HfTa3O8 in Pmmm / DFT-PBEsol / volume 11.9 A^3/atom
Al2PAs in C2 / PET-MAD-S 1.6 (machine-learned potential) / volume 21.7 A^3/atom
orthorhombic MnFeNiPt5 in Immm / DFT-PBEsol / volume 13.9 A^3/atom
diamond-cubic Ge in Fd-3m / PET-OMAD-S (machine-learned potential) / volume 22.8 A^3/atom [experiment: volume = 22.64 Å³/atom (298 K, diffraction)]
NiCoAl in F-43m / MEAM (force field) / volume 14.2 A^3/atom
orthorhombic GaAlP2 in Pmc2_1 / DFT-r2SCAN / volume 20.4 A^3/atom
tetragonal Ni2TlS2 in I4/mmm / DFT-PBEsol / volume 17.3 A^3/atom [experiment: volume = 18.36 Å³/atom (diffraction)]
monoclinic CuInSeS in Cc / PET-OMat-S (machine-learned potential) / volume 23.5 A^3/atom
monoclinic Hf2TaW2C5 in C2/m / DFT-r2SCAN / volume 11.3 A^3/atom
PtS2 in P-3m1 / PBE+D3(BJ) / volume 17.2 A^3/atom [experiment: volume = 18.26 Å³/atom (diffraction)]
Cu2InAlSe4 in P-3m1 / MACE-MPA-0 (machine-learned potential) / volume 24.8 A^3/atom
Te in Pm-3m / MACE-MPA-0 (machine-learned potential) / volume 32.6 A^3/atom [experiment: Te (P3121): volume = 33.94 Å³/atom (diffraction)]